Computed values

crystal & symmetry & system & method & remark & result & observed \\
\hline
Ti2InN MAX phase & - & (10-10) in-plane biaxial strain of +0.8% & DFT-r2SCAN & - & mean atomic volume 15 A^3/atom & - \\
trigonal Rh2Al3 & P-3m1, No. 164 & - & PET-OMAD-S (machine-learned potential) & - & total energy with respect to the I4/mmm structure 55.22 meV/atom & - \\
rhombohedral As2SeTe2 & R-3m, No. 166 & constrained to the Sc2SeTe2 lattice & optB88-vdW & - & shear modulus (VRH average) 19.86 GPa; Young's modulus E in the Hill approximation 49.74 GPa; elastic stiffness constant C11 96.23 GPa; elastic stiffness constant C12 22.58 GPa; elastic stiffness constant C13 18.18 GPa & - \\
tetragonal Ba4CuAuSb2 & P4/mmm, No. 123 & - & DFT-PBEsol & - & elastic stiffness constant C33 62.90 GPa; elastic stiffness constant C44 16.36 GPa; isotropic Poisson ratio (VRH) 0.278; longitudinal sound speed in the polycrystalline material 3.007 km/s; polycrystalline transverse sound velocity 1.668 km/s; Debye temperature (elastic) 171.6 K & - \\
hexagonal YPt2Si & P63/mmc, No. 194 & - & r2SCAN+rVV10 & doubtful: it includes the strain energy of another functional's geometry & ΔHf -1.2 eV/atom & - \\
Li2SnF6 & P321 & - & evGW0@r2SCAN & - & computed band gap 10.7 eV & - \\
LuGaF6 & R-3 & - & DFT-PBEsol & - & mean atomic volume 15 A^3/atom & - \\
tetragonal CsRbReO4 & I-4, No. 82 & - & DFT-r2SCAN & - & ΔHf -1.8 eV/atom & - \\
Mg3S2Te & P-3m1 & -1% uniaxial strain along [11-20] & CHGNet 0.3.0 (machine-learned potential) & - & strain energy Es 0.315 meV/atom; axial stress under uniaxial loading (tensile positive) -0.576 GPa & - \\
monoclinic MnRu2Co3 & C2/m, No. 12 & constrained to the MnFe2Co3 lattice & DFT-PBEsol & - & computed band gap 0.0 eV & - \\
orthorhombic WReTe4 & Pmmn, No. 59 & - & DFT-HSE06 & - & computed band gap 0.0 eV & - \\
orthorhombic MnIrNiAl & Pmmm, No. 47 & - & DFT-r2SCAN & doubtful: it relaxed to a cell whose proportions differ from the given one's by over 8% & mean atomic volume 13 A^3/atom & - \\
tetragonal Mn2CoGe & P4/mmm, No. 123 & - & HSE12 & doubtful: it relaxed to a cell whose proportions differ from the given one's by over 8% & electronic density of states near the Fermi level (within about 0.2 eV) 0.202 states/eV per atom; spin polarization near the Fermi level 14.31 %; largest atomic spin magnetic moment 4.333 μ_B & - \\
RhBiTe & P213 & at 3 GPa & HSEsol & - & computed direct band gap 0.657 eV & - \\
tetragonal SrPd2CdAl & I-4m2, No. 119 & - & DFT-PBEsol & without LO-TO splitting & highest Γ-point phonon frequency 218 cm⁻¹ & - \\
cubic IrZn7 & Fm-3m, No. 225 & - & DFT-r2SCAN & - & mean atomic volume 14 A^3/atom & - \\
V2MoO8 & Cmm2 & -0.75% uniaxial strain along [100] & DFT-HSE06 & - & computed band gap 2.1 eV & - \\
monoclinic BaPbHgO2I2 & Cm, No. 8 & - & DD-r2SCANH & - & computed direct band gap 4.126 eV & - \\
rhombohedral MgH12TeO9 & R3, No. 146 & - & DFT-r2SCAN & - & shear modulus (VRH average) 14.17 GPa; Young's modulus E in the Hill approximation 37.73 GPa; elastic stiffness constant C11 77.90 GPa; elastic stiffness constant C12 41.32 GPa; elastic stiffness constant C13 20.48 GPa & - \\
Ag5Zn2 & P-1 & - & DFT-PBEsol & - & volumetric mass density 10.01 g/cm³; mean distance to the closest neighbouring atom 2.736 Å; unit cell dimension a 4.818 Å; unit cell dimension b 4.878 Å; lattice parameter c 4.978 Å; mean Zn-site bond distance (CN = 12) 2.813 Å & - \\
inverse perovskite Ti3InN & - & (001) in-plane biaxial strain of +2% & PET-OMat-S (machine-learned potential) & - & strain energy Es 4.814 meV/atom; ⟨σ∥⟩ (tension positive) 2.646 GPa & - \\
orthorhombic iron disilicide & Cmce, No. 64 & at a pressure of 4 GPa & DFT-HSE06 & - & mean atomic volume 12 A^3/atom & FeSi2 (Cmce) at ambient pressure: volume = 12.54 Å³/atom (diffraction) \\
La2PbZrO6 & R3 & - & DFT-r2SCAN & - & mean atomic volume 16 A^3/atom & - \\
monoclinic Pt7In3 & C2/m, No. 12 & at a pressure of 2.5 GPa & DFT-r2SCAN & - & unit cell dimension a 14.52 Å; unit cell dimension b 4.065 Å; lattice parameter c 5.699 Å; volumetric mass density 17.36 g/cm³; mean distance to the closest neighbouring atom 2.787 Å; shortest Pt–neighbor distance in the first coordination shell 2.752 Å & - \\